First-principles data

crystal & space group & case & theory & remark & result & experiment \\
\hline
ZnCdGeSe$_4$ & I$\bar{4}$, no. 82 & +2.4% uniaxial strain along [100] & DFT-HSE06 & - & calculated band gap 1.8 eV & - \\
Ca$_6$Mg$_2$Cu$_3$Ag intermetallic & I4mm, no. 107 & - & PET-OMat-S (machine-learned potential) & - & shear modulus (Hill average) 14.91 GPa; Young's modulus (Hill average) 38.47 GPa; highest zone-centre vibration of the computed cell 198.2 cm⁻¹; energy of mixing from Ca3MgAg2 and Ca3MgCu2 in the P4/mmm structure 3.896 meV/atom; Poisson's ratio (Hill average) 0.290; longitudinal speed of sound in a polycrystal 4.006 km/s & - \\
CoPt$_8$ intermetallic & I4/mmm, no. 139 & at 10 GPa & MEAM (force field) & - & volume 14 Å³ per atom & - \\
lanthanum yttrium gallium silicide (LaYGaSi) & F$\bar{4}$3m, no. 216 & - & DFT-r2SCAN & - & volume 24 Å³ per atom & - \\
FeCoSn2Si2 & C2 & - & r2SCAN-L & - & calculated band gap 0.0 eV & - \\
WSi2 & Fmmm & - & BLYP & - & density of states within about 0.4 eV of the Fermi level 0.127 states/eV per atom & - \\
iridium germanide (IrGe) & P2$_1$3, no. 198 & - & MACE-MPA-0 (machine-learned potential) & - & formation energy -0.2 eV per atom & IrGe (Pnma): formation enthalpy = -66.21 kJ/mol (direct synthesis calorimetry) \\
TaLaN$_2$O & Fmm2, no. 42 & - & DFT-HSE06 & - & formation energy -2.0 eV per atom & - \\
sodium lithium rhodium hydride (Na$_2$LiRhH$_6$) & P$\bar{3}$m1, no. 164 & +1.6% biaxial strain in the (0001) plane, other dimensions held & PET-MAD-S 1.6 (machine-learned potential) & without LO-TO splitting & highest zone-center phonon frequency 1869 cm⁻¹ & - \\
BiAsSe$_2$Te & P2$_1$/m, no. 11 & at 3 GPa & r2SCAN+rVV10 & - & volume 26 Å³ per atom & - \\
Ca$_2$NI & P6$_3$/mmc, no. 194 & - & DFT-r2SCAN & - & volume 23 Å³ per atom & - \\
tungsten indium silicide (W$_2$InSi$_3$) & P4mm, no. 99 & - & DFT-PBEsol & - & density of states within about 0.2 eV of the Fermi level 0.384 states/eV per atom; shear modulus (Hill average) 125.4 GPa; Young's modulus (Hill average) 305.9 GPa; elastic constant C11 297.6 GPa; elastic constant C12 167.6 GPa; elastic constant C13 108.3 GPa & - \\